DFT results

r²SCAN run on CsNi2Te2 (I4/mmm) finished: maximum on-site magnetic moment = 0.53 μB, magnetization = 0.00 T, unsigned degree of spin polarisation at EF = 0.0 %, energy change from FM to the most stable non-FM ordering = -9 meV per magnetic atom
r²SCAN run on tetragonal potassium copper oxide K4CuO4 (I4/m) finished: formation energy per atom = -1.13 eV/atom
LAK run on orthorhombic calcium zinc silicide CaZnSi (Pnma) finished: average volume per atom = 20.0 A^3/atom
a learned potential, which relaxed it where DFT didn't run on Cs4CrP2Br2 (C2/m) finished: MLIP equilibrium volume V0 = 38.62 A^3/atom, ΔEf (MLIP-only relaxation) = -1.096 eV/atom, energy above hull after MLIP-only relaxation = 61 meV/atom
GGA-PBE run on hexagonal rhenium osmium phosphide Re2Os2P (P63/mmc) finished: formation energy per atom = -0.02 eV/atom
r²SCAN run on Sr2AgO3 (Immm) finished: magnetization M = 0.00 μ_B/atom
HSE06 run on triclinic beryllium aluminum titanium oxide BeAl2TiO6 (P-1) finished: theoretical minimum vertical gap between the valence and conduction bands = 4.82 eV
GGA-PBE run on cubic PuRu2 intermetallic (Fd-3m) finished: formation energy per atom = -0.10 eV/atom
GGA-PBE run on orthorhombic potassium gold selenide KAuSe (Cmcm) finished: average volume per atom = 32.4 A^3/atom [experimental value: volume 29.27 Å³/atom (diffraction)]
r²SCAN run on rhombohedral Bi2GeTe4 (R-3m) finished: average volume per atom = 33.7 A^3/atom [experimental value: volume 29.61 Å³/atom (diffraction)]
PBE0 run on alpha-SmB3O6 (remark: 4f levels left out) finished: theoretical energy gap = 8.19 eV
r²SCAN run on rhombohedral CaMg(CO3)2 (R-3c) finished: theoretical density = 2.86 g/cm^3, E_hull (compound itself excluded from the hull) = 8 meV/atom, atomisation energy per atom = 5.93 eV/atom [experimental value: CaMg(CO3)2 (dolomite, R-3): density 2.84 g/cm³ (298 K, approximate)]
r2SCAN linear response run on BaSmFe2O5 (P4/mmm) finished: magnon bandwidth from linear-response theory = 145 meV, Weiss temperature from linear-response exchange parameters = -175 K, linear-response magnon speed = 26.9 km/s
r²SCAN run on orthorhombic magnesium iron germanide MgFeGe2 (Cmcm) finished: maximum on-site magnetic moment = 1.61 μB, magnetization = 0.00 T, unsigned degree of spin polarisation at EF = 0.0 %, energy change from FM to the most stable non-FM ordering = -31 meV per magnetic atom
r²SCAN run on rhombohedral potassium lead sulfide K2Pb2S3 (R32) finished: average volume per atom = 35.2 A^3/atom
r2SCAN+rVV10 run on rhombohedral PbMn2O3(CO3) (R-3) finished: formation energy per atom = -1.69 eV/atom
r2SCAN+U fit to orders, mean field run on MnB2O4 (I-4), transition: Néel finished: mean-field T_N from exchange constants fitted to magnetic orderings = 45 K
r²SCAN run on tetragonal palladium gold sulfide Pd3AuS4 (P42/m) finished: shear modulus of elasticity = 32 GPa, E = 88 GPa
r2SCAN+U run on cubic perovskite KVF3 finished: maximum on-site magnetic moment = 2.26 μB, magnetization = 0.00 T, energy change from FM to the most stable non-FM ordering = -37 meV per magnetic atom
r2SCAN+rVV10 run on FrSbPo2 (R-3m) finished: theoretical density = 7.46 g/cm^3, E_hull (compound itself excluded from the hull) = 50 meV/atom
GGA-PBE run on CrVO4-type InPO4 finished: average volume per atom = 12.7 A^3/atom [experimental value: volume 11.75 Å³/atom (diffraction)]
r2SCAN+rVV10 run on triclinic zirconium molybdenum oxide Zr2MoO6 (P-1) finished: magnetization M = 0.00 μ_B/atom
PBEsol+DMFT at 600 K, paramagnetic run on monoclinic lithium manganese gallium oxide LiMnGa2O5 (C2/m), double counting: following, kelvin: 600 finished: PM-phase electronic gap within DMFT = 2.0 eV, maximum persistent local magnetic moment along one axis in the paramagnetic state (DMFT) = 3.9 μB, largest instantaneous local magnetic moment along one axis from DMFT = 3.99 μB
DD-r2SCANH with spin-orbit coupling run on trigonal Sr2ClF3 (P-3m1) finished: Eg^dir − Eg (DD-r2SCANH) = 0.00 eV